compound & space group & case & theory & remark & theoretical band gap [eV] & experiment \\
\hline
BAl2N3 & P-3m1 & - & PBE0@PBE & - & 4.9 & - \\
cubic BaF2 & Fm-3m & - & DFT (LDA) & - & 6.7 & band gap = 10.6 eV \\
Hf$_2$TiN$_3$ & #164 & fixed Hf$_2$TiC$_3$ cell & DFT (PBEsol) & - & 0.0 & - \\
hcp Hf & #194 & (0001) in-plane biaxial strain of +2%, no out-of-plane cell relaxation & AM05 & - & 0.0 & unstrained Hf (hcp, P63/mmc): band gap = 0 eV (a metal, no gap) \\
rock-salt SrS & Fm-3m & - & GW (G₀W₀@PBE) & - & 3.9 & band gap = 4.3 eV (rock salt, indirect) \\
InAl2N2Sb & I-4m2 & - & DFT (PBE) & - & 0.0 & - \\
Zr$_2$N$_2$S & #164 & (0001) biaxial strain, ε = +3% & DFT (PBE) & - & 0.7 & Zr2N2S (P63/mmc): optical gap = 2.9 eV (film, nanostructure, 99 nm, ellipsometry) \\
zinc-blende CdS & F-43m & - & HSE06@PBE & - & 2.0 & band gap = 2.4 eV (sphalerite) \\
RuTe2 & Pa-3 & - & DFT (PBE) & doubtful: so small a gap may close between the k-points & 0.1 & band gap = 0.39 eV (single crystal, optical absorption) \\
B1 PbTe & - & - & DFT (PBEsol) & - & 0.7 & band gap = 0.32 eV (direct) \\
rock-salt ScSe & Fm-3m & - & SCAN & - & 0.0 & - \\
rock-salt TaC & #225 & (001) biaxial strain, ε = +0.5% & revPBE & - & 0.0 & - \\
CdTe & - & (110) biaxial strain, ε = -1.5% & DFT (PBE) & - & 0.7 & unstrained CdTe (F-43m): band gap = 1.45 eV (298 K) \\
calcite-type CdCO$_3$ & - & - & hybrid DFT (HSE06) & - & 4.7 & - \\
K2HgO2 & I4/mmm & - & HSE06@PBE & - & 3.6 & - \\
Al3Pt & Pm-3n & - & DFT (LDA) & - & 0.0 & - \\